Computed values

1. PtIrMg4Si2(11-20) surface [#187], slab thickness = 4.2 Å: LDA theoretical band gap 0.00 eV
2. BeCd3S4 [P-43m], Se substituting for S, 1 in 16: r2SCAN substitution energy 0.27 eV
3. GaB2P2Sb [P3m1], (11-20) surface, 3.6 Å film: PBEsol surface energy 0.70 J/m2
4. alpha-MoNiO4 [#12]: LDA largest spin moment on one atom 1.509 μB; vs observed: ordered moment 1.62 μB (for Ni, 1.5 K, neutron powder diffraction)
5. WMnO4 [#63], neutral O self-interstitial (O_i), simulation box of 36 atoms: PBEsol+DMFT (remark: not the ground state) largest lasting moment of a d shell in the paramagnet 4.831 μB, largest instantaneous moment of a d shell 4.849 μB
6. pyrite PdN2(001) surface [#205], slab thickness = 9.7 Å: vdW-DF-C09 (remark: doubtful: it includes the strain energy of another functional's geometry) surface energy 0.52 J/m2
7. Ga3PdSc4 [#25], neutral C interstitial defect (C_i), simulation box of 32 atoms: GAM density of states within about 0.4 eV of the Fermi level 0.787 states/eV per atom
8. HfH2Se2(110) surface [#12], slab thickness = 13.2 Å: LDA ionization energy 6.42 eV
9. In3WTi4 [#123], neutral antisite W on the In sublattice (W_In) (13-fold site), simulation box of 32 atoms: r2SCAN density of states within about 0.4 eV of the Fermi level 0.706 states/eV per atom
10. PdCo4Sc5 [#123]: r2SCAN volume 15.5 Å³/atom
11. Sc2Zr3Ni2 [C2/m], (110) surface, 9.3 Å film: r2SCAN+rVV10 density of states within about 0.2 eV of the Fermi level 1.140 states/eV per atom
12. Cu2C3S3 [#2]: r2SCAN formation energy -0.03 eV/atom